Computed values

With PET-MAD-S 1.6+D3(BJ) (machine-learned potential), we obtain for monoclinic BiSb$_{3}$Se$_{4}$Te$_{2}$ (Pm) a volume of 29.3 Å³/atom. Calculations on Cd2Sn2Hg4Te7S (I4/mmm) with GGA-PBEsol yield a formation energy of -0.16 eV/atom. Calculations on rock-salt lead monoselenide (Fm$\bar{3}$m) with optB88-vdW yield a calculated widest gap near the Fermi level of 0.497 eV and a calculated gap between filled and empty levels of 0.497 eV. Experimentally, PbSe (Fm-3m) has a band gap of 0.27 eV (cubic, 300 K). Calculations on vanadium substituting for Ti in orthorhombic MgTiN$_{2}$ (Pnma) (12.5% V doping) with LDA (remark: doubtful: the moment doesn't fit the electron count, so bands are partly filled on this k-mesh) yield a net spin moment of the cell of 0.767 μB and a largest spin moment on one atom of 0.609 μB. Calculations on the (010) surface of Ga5AsSb4 (Cm) (4.3 Å film) with r2SCAN+rVV10 yield an electron affinity of 3.86 eV. Calculations on B2 FeCo(1 1 0) surface (t$_{film}$ = 4.0 Å) with PET-OMat-S (machine-learned potential) yield a surface energy of 2.28 J/m2. Calculations on rhombohedral RbLaO$_{2}$(11$\bar{2}$0) surface (R$\bar{3}$m) (t$_{film}$ = 5.6 Å) with PBE+D3 (remark: doubtful: it includes the strain energy of another functional's geometry) yield a surface energy of 1.09 J/m2. With GGA-PBEsol, we obtain for monoclinic ordered Ga$_{0.25}$Al$_{0.75}$N(0 1 0) surface (Cm) (t$_{film}$ = 6.3 Å) a surface energy of 2.25 J/m2. With GGA-PBE, we obtain for the (100) surface of Ti2SeS (Imm2) (10.0 Å film) a mean distance to the nearest neighbour of 2.487 Å, a distance between the film's outermost nuclei of 9.118 Å and a shortest distance between two atoms of 2.411 Å. Calculations on a nanosheet of rhombohedral MgGeBr$_{6}$ (R3) (1 monolayer) with PBEsol+D3(BJ) yield an ionization energy of 6.93 eV. With SevenNet-l3i5 (machine-learned potential), we obtain for monoclinic Mg$_{2}$SnO$_{2}$Se$_{2}$ (Cm) a volume of 22.4 Å³/atom. Calculations on hexagonal CoPd (P$\bar{6}$m2) with GGA-PBE yield a net magnetic moment of 1.11 μB/atom. When CoPd (alloy, Fm-3m) is measured, the saturation moment per atom is 1.165 μB (magnetic induction).